Q: What does PET-OMat-S (machine-learned potential) give for PtV2Si2 (space group Immm, no. 71) (remark: without LO-TO splitting)?
A: The highest-frequency Γ mode without LO–TO splitting is 536 cm-1.

Q: What does PET-OMat-S+D3(BJ) (machine-learned potential) give for HfNa2I6 (space group R-3, no. 148) (remark: without LO-TO splitting)?
A: The highest-frequency Γ mode without LO–TO splitting is 167 cm-1.

Task: estimate the hybrid DFT (HSE06) result for chalcopyrite copper aluminium disulphide (under biaxial strain of +3% in the (110) plane, other dimensions fixed) (remark: without LO-TO splitting).
Answer: highest-frequency Γ mode without LO–TO splitting 412 cm-1
As measured, unstrained CuAlS2 (I-42d) has a highest zone-centre phonon of 446 cm⁻¹ (single crystal, 300 K, Raman scattering).

Task: estimate the MACE-MPA-0 (machine-learned potential) result for InSc3S6 (space group R3, no. 146) (remark: without LO-TO splitting).
Answer: highest-frequency Γ mode without LO–TO splitting 324 cm-1

Q: What does hybrid DFT (HSE06) give for ZnBe2PbSe4 (space group Pm, no. 6) (remark: without LO-TO splitting)?
A: The highest-frequency Γ mode without LO–TO splitting is 493 cm-1.

Q: What does SevenNet-0 (machine-learned potential) give for InCu5F8 (space group I-4, no. 82) (remark: without LO-TO splitting)?
A: The highest-frequency Γ mode without LO–TO splitting is 443 cm-1.

Task: estimate the DFT (LDA) result for rock-salt zinc monoxide (space group Fm-3m, no. 225) (remark: without LO-TO splitting).
Answer: highest-frequency Γ mode without LO–TO splitting 245 cm-1
When ZnO (P63mc) is measured, the highest zone-centre phonon is 552 cm⁻¹ (the silent B1 mode, at 10 K, by inelastic neutron scattering, on a single crystal).

Task: estimate the DFT-PBEsol result for AgAlTe2 (silver aluminum ditelluride) (space group Pmn2_1, no. 31) ((100) biaxial strain, ε = +1.6%) (remark: without LO-TO splitting).
Answer: highest-frequency Γ mode without LO–TO splitting 344 cm-1

Task: estimate the SevenNet-0 (machine-learned potential) result for Al5P3AsSb (space group R3m, no. 160) (remark: without LO-TO splitting).
Answer: highest-frequency Γ mode without LO–TO splitting 420 cm-1

Q: What does DFT (r2SCAN) give for Ni5Nb (space group F-43m, no. 216) (at 2 GPa) (remark: without LO-TO splitting)?
A: The highest-frequency Γ mode without LO–TO splitting is 460 cm-1.

Task: estimate the hybrid DFT (HSE06) result for AuNi2CuN (space group P4/mmm, no. 123) (remark: without LO-TO splitting).
Answer: highest-frequency Γ mode without LO–TO splitting 594 cm-1

Q: What does hybrid DFT (HSE06) give for CV2 (space group P-3m1, no. 164) (uniaxial [11-20] strain of +2.4%) (remark: doubtful: the cells may differ in a second way, such as a distortion that only some of them made, so their differences needn't come from the stated change; without LO-TO splitting)?
A: The highest-frequency Γ mode without LO–TO splitting is 757 cm-1.